First-principles data

| formula | space group | experimental value | theory | remark | result |
|---|---|---|---|---|---|
| Cs3ZnH5 | No. 140 | - | DFT (r2SCAN) | - | highest phonon frequency 1516 cm-1; mean phonon frequency 469 cm-1; Debye temperature of the mean phonon frequency 899 K; widest phonon gap 673 cm-1; zero point energy 87.2 meV/atom; isochoric specific heat at 298 K 0.325 J/(g K) |
| CrSnMoO6 | P42nm | - | r2SCAN+U | - | highest phonon frequency 790 cm-1; mean phonon frequency 402 cm-1; Debye temperature of the mean phonon frequency 772 K; widest phonon gap 19 cm-1; zero point energy 74.8 meV/atom; isochoric specific heat at 298 K 0.448 J/(g K) |
| Sr3Te2Se | No. 164 | - | r2SCAN+rVV10 | - | highest phonon frequency 181 cm-1; highest longitudinal phonon frequency at gamma 181 cm-1; mean phonon frequency 105 cm-1; Debye temperature of the mean phonon frequency 201 K; widest phonon gap 0 cm-1; zero point energy 19.5 meV/atom |
| C16H24Mn2N2O10 | No. 2 | - | r2SCAN+rVV10 | - | highest phonon frequency 3169 cm-1; mean phonon frequency 1121 cm-1; Debye temperature of the mean phonon frequency 2151 K; widest phonon gap 1337 cm-1; zero point energy 208.5 meV/atom; isochoric specific heat at 298 K 1.03 J/(g K) |
| AgCu3F7 | No. 2 | - | DFT (r2SCAN) | - | highest phonon frequency 527 cm-1; highest longitudinal phonon frequency at gamma 527 cm-1; mean phonon frequency 241 cm-1; Debye temperature of the mean phonon frequency 463 K; widest phonon gap 6 cm-1; zero point energy 44.9 meV/atom |
| TbTaO4 | No. 13 | - | DFT (r2SCAN) | - | highest phonon frequency 832 cm-1; highest longitudinal phonon frequency at gamma 832 cm-1; mean phonon frequency 361 cm-1; Debye temperature of the mean phonon frequency 693 K; widest phonon gap 0 cm-1; zero point energy 67.2 meV/atom |
| MoSI | No. 216 | - | DFT (r2SCAN) | - | highest phonon frequency 454 cm-1; highest longitudinal phonon frequency at gamma 452 cm-1; mean phonon frequency 217 cm-1; Debye temperature of the mean phonon frequency 416 K; widest phonon gap 57 cm-1; zero point energy 40.3 meV/atom |
| TmTaO4 | P2/c | - | DFT (r2SCAN) | - | highest phonon frequency 836 cm-1; highest longitudinal phonon frequency at gamma 834 cm-1; mean phonon frequency 365 cm-1; Debye temperature of the mean phonon frequency 700 K; widest phonon gap 0 cm-1; zero point energy 67.9 meV/atom |
| Zn3Fe8GaO16 | No. 6 | - | r2SCAN+U | may be too low, without LO-TO splitting | highest phonon frequency 681 cm-1 |
| W3Ni3C | No. 227 | - | DFT (r2SCAN) | - | highest phonon frequency 633 cm-1; mean phonon frequency 239 cm-1; Debye temperature of the mean phonon frequency 459 K; widest phonon gap 173 cm-1; zero point energy 44.5 meV/atom; isochoric specific heat at 298 K 0.206 J/(g K) |
| Zr2Zn | No. 139 | - | DFT (r2SCAN) | - | highest phonon frequency 208 cm-1; mean phonon frequency 136 cm-1; Debye temperature of the mean phonon frequency 261 K; widest phonon gap 0 cm-1; zero point energy 25.3 meV/atom; isochoric specific heat at 298 K 0.290 J/(g K) |
| AgMnCr4Se8 | No. 216 | - | DFT (r2SCAN) | - | highest phonon frequency 273 cm-1; mean phonon frequency 165 cm-1; Debye temperature of the mean phonon frequency 317 K; widest phonon gap 14 cm-1; zero point energy 30.7 meV/atom; isochoric specific heat at 298 K 0.328 J/(g K) |
| Cu2HgGeTeSe3 | No. 8 | - | r2SCAN+rVV10 | may be too low, without LO-TO splitting | highest phonon frequency 266 cm-1 |
| MnIn2Zr2S6 | C2/m | - | DFT (r2SCAN) | - | highest phonon frequency 336 cm-1; highest longitudinal phonon frequency at gamma 328 cm-1; mean phonon frequency 166 cm-1; Debye temperature of the mean phonon frequency 318 K; widest phonon gap 0 cm-1; zero point energy 30.8 meV/atom |
| PrIr2Ge2 | No. 129 | - | DFT (r2SCAN) | - | highest phonon frequency 271 cm-1; mean phonon frequency 145 cm-1; Debye temperature of the mean phonon frequency 279 K; widest phonon gap 18 cm-1; zero point energy 27.0 meV/atom; isochoric specific heat at 298 K 0.177 J/(g K) |
| Ag2Al2TeS3 | No. 5 | - | DFT (r2SCAN) | - | highest phonon frequency 474 cm-1; highest longitudinal phonon frequency at gamma 474 cm-1; mean phonon frequency 204 cm-1; Debye temperature of the mean phonon frequency 392 K; widest phonon gap 48 cm-1; zero point energy 38.0 meV/atom |
| ZnFeRhO4 | No. 74 | - | r2SCAN+U | - | highest phonon frequency 655 cm-1; mean phonon frequency 366 cm-1; Debye temperature of the mean phonon frequency 702 K; widest phonon gap 0 cm-1; zero point energy 68.1 meV/atom; isochoric specific heat at 298 K 0.459 J/(g K) |
| NiAl2S4 | No. 91 | - | DFT (r2SCAN) | - | highest phonon frequency 482 cm-1; highest longitudinal phonon frequency at gamma 475 cm-1; mean phonon frequency 267 cm-1; Debye temperature of the mean phonon frequency 512 K; widest phonon gap 0 cm-1; zero point energy 49.6 meV/atom |
| Rb8I4Br3Cl | R-3m | - | r2SCAN+rVV10 | - | highest phonon frequency 128 cm-1; highest longitudinal phonon frequency at gamma 128 cm-1; mean phonon frequency 70 cm-1; Debye temperature of the mean phonon frequency 134 K; widest phonon gap 0 cm-1; zero point energy 13.0 meV/atom |
| rhombohedral AlF3 | - | - | DFT (r2SCAN) | - | highest phonon frequency 805 cm-1; highest longitudinal phonon frequency at gamma 805 cm-1; mean phonon frequency 388 cm-1; Debye temperature of the mean phonon frequency 745 K; widest phonon gap 0 cm-1; zero point energy 72.2 meV/atom |
| CsTlPb | No. 8 | - | DFT (r2SCAN) | - | highest phonon frequency 110 cm-1; mean phonon frequency 52 cm-1; Debye temperature of the mean phonon frequency 99 K; widest phonon gap 11 cm-1; zero point energy 9.6 meV/atom; isochoric specific heat at 298 K 0.137 J/(g K) |
| YbCu4Ag | No. 216 | Debye temperature = 279 K (calorimetric, relaxation calorimetry) | DFT (r2SCAN) | - | highest phonon frequency 278 cm-1; mean phonon frequency 137 cm-1; Debye temperature of the mean phonon frequency 263 K; widest phonon gap 0 cm-1; zero point energy 25.5 meV/atom; isochoric specific heat at 298 K 0.269 J/(g K) |
| CaZn2P2 | No. 164 | - | DFT (r2SCAN) | - | highest phonon frequency 342 cm-1; highest longitudinal phonon frequency at gamma 342 cm-1; mean phonon frequency 198 cm-1; Debye temperature of the mean phonon frequency 379 K; widest phonon gap 0 cm-1; zero point energy 36.7 meV/atom |
| BaMnSbF | No. 129 | - | r2SCAN+rVV10 | - | highest phonon frequency 325 cm-1; highest longitudinal phonon frequency at gamma 322 cm-1; mean phonon frequency 147 cm-1; Debye temperature of the mean phonon frequency 281 K; widest phonon gap 8 cm-1; zero point energy 27.3 meV/atom |